| formula | functional | cell volume per atom [Å^3/atom] | experiment |
|---|---|---|---|
| nickeline (nickel arsenide) | PBE | 15 | volume = 14.07 Å³/atom (diffraction) |